Cr₂N in P3̄1m, No. 162 was studied in BLYP, where its average volume per atom equals 10 Å3/atom. As measured, it has a volume of 9.97 Å³/atom (diffraction).
Within RPBE, Heusler Mn₂VGa is found to have an average volume per atom of 13 Å3/atom. Measurements on it find a volume of 14.15 Å³/atom (diffraction).